Calculated properties

Calculations on zincblende zinc selenide (-1.6% axial strain in the [001] direction) with GGA-PBEsol yield a ρ of 5.394 g/cc, a mean distance to the closest neighbouring atom of 2.435 Å, a minimum first-shell distance around Zn of 2.435 Å, a maximum distance from Zn to its first-shell neighbors of 2.435 Å and a mean lateral strain ε_lat of 0.610 %. Experimentally, unstrained ZnSe (F-43m) has a density of 5.27 g/cm³ (Irtran 4).

Calculations on ordered Nb0.5Ta0.5Mo (space group No. 225) with GGA-PBEsol yield a ρ of 11.85 g/cc, a mean distance to the closest neighbouring atom of 2.767 Å, a cell parameter a of 6.390 Å and a mean bond length between the Ta site and its 8 nearest neighbours of 2.767 Å.

Calculations on MoSb (space group No. 187) with GGA-PBEsol yield a ρ of 9.380 g/cc, a mean distance to the closest neighbouring atom of 2.711 Å, a cell parameter a of 3.526 Å, a c-axis lattice parameter of 3.580 Å and a mean bond length between the Sb site and its 6 nearest neighbours of 2.711 Å.

With GGA-PBEsol, we obtain for Nb3Ir (space group No. 223) a ρ of 11.73 g/cc, a mean distance to the closest neighbouring atom of 2.630 Å, a cell parameter a of 5.108 Å and a mean bond length between the Nb site and its 14 nearest neighbours of 2.968 Å. Measurements on it find a density of 11.52 g/cm³ and a = 5.135 Å (A15).

With GGA-PBEsol, we obtain for Cu3Au-type Pt3Sc a ρ of 16.94 g/cc, a mean distance to the closest neighbouring atom of 2.795 Å, a cell parameter a of 3.953 Å and a mean bond length between the Sc site and its 12 nearest neighbours of 2.795 Å. When it is measured, a = 3.954 Å (diffraction).

With r²SCAN, we obtain for GaInAs2 (space group R-3m) a ρ of 6.633 g/cc, a mean distance to the closest neighbouring atom of 2.718 Å, a cell parameter a of 3.894 Å, a c-axis lattice parameter of 19.13 Å and a mean bond length between the In site and its 6 nearest neighbours of 2.838 Å.

Calculations on clausthalite (lead selenide) ((001) plane strained biaxially by +1.5%) with GGA-PBEsol yield a ρ of 8.135 g/cc, a mean distance to the closest neighbouring atom of 3.044 Å, a minimum first-shell distance around Pb of 3.044 Å, a maximum distance from Pb to its first-shell neighbors of 3.098 Å and a perpendicular strain ε_⊥ along the (001) normal of -0.251 %. As measured, unstrained PbSe (rock salt, Fm-3m) has a density of 8.26 g/cm³.

With GGA-PBEsol, we obtain for C15 SrPt2 a ρ of 13.62 g/cc, a mean distance to the closest neighbouring atom of 2.899 Å, a cell parameter a of 7.754 Å and a mean bond length between the Pt site and its 6 nearest neighbours of 2.741 Å. When it is measured, the density is 13.65 g/cm³ (Cu2Mg type (C15)) and a = 7.742 Å (Cu2Mg type (C15), X-ray diffraction).

Calculations on WNb (space group No. 221) with GGA-PBEsol yield a ρ of 13.94 g/cc, a mean distance to the closest neighbouring atom of 2.777 Å, a cell parameter a of 3.207 Å and a mean bond length between the Nb site and its 8 nearest neighbours of 2.777 Å.

With GGA-PBEsol, we obtain for Sc3YN (space group Pm-3m) a ρ of 4.118 g/cc, a mean distance to the closest neighbouring atom of 2.478 Å, a cell parameter a of 4.577 Å and a mean bond length between the Y site and its 12 nearest neighbours of 3.236 Å.

With GGA-PBEsol, we obtain for In3NP2 (space group No. 44) a ρ of 5.382 g/cc, a mean distance to the closest neighbouring atom of 2.298 Å, a cell parameter a of 3.936 Å, a b lattice parameter of 11.91 Å, a c-axis lattice parameter of 5.536 Å and an average distance from the In site to its first coordination shell of 2.321 Å.

Calculations on ordered MoAs0.5P0.5 (space group No. 187) with GGA-PBEsol yield a ρ of 8.280 g/cc, a mean distance to the closest neighbouring atom of 2.463 Å, a cell parameter a of 3.252 Å, a c-axis lattice parameter of 6.523 Å and a mean bond length between the Mo site and its 6 nearest neighbours of 2.487 Å.